Calculated properties

ordered PbS0.5Se0.5 (#166) by PBE => lattice constant a 4.316 Å, lattice constant c 21.14 Å, density 7.675 g/cm³, mean distance to the nearest neighbour 3.033 Å, shortest distance between two atoms 3.014 Å
ScIn3O6 (#146), Cd(In) defect (site 2 of 3), 1/12 substitution by PBEsol => lattice constant a 5.473 Å, lattice constant c 14.53 Å, mean distance from the doped site to its 6 nearest neighbours 2.273 Å, change in volume per atom 0.621 %
GaAlNP (#160) by PBE => lattice constant a 3.477 Å, lattice constant c 17.98 Å, density 3.751 g/cm³, mean distance to the nearest neighbour 2.001 Å, shortest distance between two atoms 1.815 Å
CoCuAl2 (#67) by PBE => lattice constant a 5.020 Å, lattice constant b 7.906 Å, lattice constant c 5.042 Å, density 5.857 g/cm³, mean distance to the nearest neighbour 2.504 Å, shortest distance between two atoms 2.501 Å
B20 NiSi (#198) by PBEsol => lattice constant a 4.476 Å, density 6.426 g/cm³, mean distance to the nearest neighbour 2.347 Å, shortest distance between two atoms 2.347 Å; vs experimental value: NiSi (orthorhombic, Pnma): density 5.92 g/cm³ (theoretical density)
AgTaS3 (#63) by PBE => lattice constant a 3.393 Å, lattice constant b 14.31 Å, lattice constant c 7.778 Å; vs experimental value: a = 3.376, b = 14.061, c = 7.749 Å (diffraction, on the paper's own axes)
tetradymite-type Bi2Se2Te by PBE+D3(BJ) => lattice constant a 4.228 Å, lattice constant c 28.87 Å, density 7.841 g/cm³, mean distance to the nearest neighbour 2.946 Å, mean spacing of the layers 9.623 Å; vs experimental value: a = 4.183, c = 29.137 Å (tetradymite-type), density 7.94 g/cm³ (skippenite, calculated from X-ray cell)
ordered CuIn0.5Ga0.5S2 (#82) by PBE => lattice constant a 5.483 Å, lattice constant c 10.98 Å
TaMo3N4 (#187), Bi(Ta) defect, 1/4 substitution by PBEsol => lattice constant a 2.883 Å, lattice constant c 11.46 Å, mean distance from the doped site to its 6 nearest neighbours 2.399 Å, change in volume per atom 2.742 %
MgPdO2 (#166) by PBEsol => lattice constant a 3.070 Å, lattice constant c 15.19 Å, density 6.539 g/cm³, mean distance to the nearest neighbour 2.135 Å, shortest distance between two atoms 2.088 Å
ordered AlSb0.5As0.5 (#115), Sn(Al) defect, 1/16 substitution by PBE => lattice constant a 4.264 Å, lattice constant c 6.006 Å, mean distance from the doped site to its 4 nearest neighbours 2.802 Å, change in volume per atom 1.938 %
NbMoN2 (#156), Zr(Nb) defect (site 2 of 2), 1/8 substitution by PBE => lattice constant a 2.910 Å, lattice constant c 11.54 Å, mean distance from the doped site to its 6 nearest neighbours 2.299 Å, change in volume per atom 0.810 %
AlBN2 (#115) by PBEsol => lattice constant a 2.796 Å, lattice constant c 4.126 Å
AlB2N2P (Cm), O substituting for N (next to 1 B), 8.33% O by r2SCAN+D3(BJ) => lattice constant a 10.81 Å, lattice constant b 2.891 Å, lattice constant c 4.820 Å, mean distance from the doped site to its nearest neighbour 1.419 Å, change in volume per atom -2.868 %
Ti2CN (#166), O(C) defect, 1/7 substitution by LDA => lattice constant a 2.981 Å, lattice constant c 14.62 Å, mean distance from the doped site to its 6 nearest neighbours 2.169 Å, change in volume per atom -0.272 %
ilmenite CdSnO3 (#148) by PBEsol => lattice constant a 5.493 Å, lattice constant c 14.99 Å, density 7.098 g/cm³, mean distance to the nearest neighbour 2.095 Å, mean distance from Cd to its 6 nearest neighbours 2.344 Å; vs experimental value: a = 5.454, c = 14.968 Å (ilmenite); CdSnO3 (perovskite type, Pnma): density 7.615 g/cm³ (X-ray cell volume)
Ga3Al3PAs5 (P3m1), Sn substituting for As (site 5 of 5), 6.67% Sn by PBE => lattice constant a 4.030 Å, lattice constant c 20.06 Å, mean distance from the doped site to its 4 nearest neighbours 2.624 Å, change in volume per atom 1.512 %
H4MgZnO4 (C2/m), Ga substituting for Mg, 1 in 4 by PBE+D3(BJ) => lattice constant a 10.90 Å, lattice constant b 3.205 Å, lattice constant c 5.585 Å, mean distance from the doped site to its 6 nearest neighbours 2.059 Å, change in volume per atom 4.204 %
ordered NbS1.5Se0.5 (#156), Br(Se) defect, 1/4 substitution by PBE+D3(BJ) => lattice constant a 3.329 Å, lattice constant c 11.80 Å, mean distance from the doped site to its 3 nearest neighbours 2.668 Å, change in volume per atom 1.096 %
Ti3N2 (#167), C(N) defect, 25% C substitution by r²SCAN => lattice constant a 5.209 Å, lattice constant c 14.53 Å, mean distance from the doped site to its 6 nearest neighbours 2.121 Å, change in volume per atom 1.742 %
ordered W0.5Mo0.5S1.5Te0.5 (#156), Cl(S) defect (site 1 of 3), 8.33% Cl substitution by PBE+D3(BJ) => lattice constant a 3.232 Å, lattice constant c 12.48 Å, mean distance from the doped site to its 3 nearest neighbours 2.523 Å, change in volume per atom 0.089 %
ordered W0.75Mo0.25S1.75Se0.25 (#156) by PBE+D3(BJ) => lattice constant a 3.168 Å, lattice constant c 24.39 Å
MgSiO3 (#12) by PBEsol => lattice constant a 10.69 Å, lattice constant b 2.800 Å, lattice constant c 6.335 Å
PdTeSe (#156), I(Se) defect, 1/9 substitution by r²SCAN => lattice constant a 3.937 Å, lattice constant c 5.207 Å, mean distance from the doped site to its 3 nearest neighbours 2.772 Å, change in volume per atom 3.719 %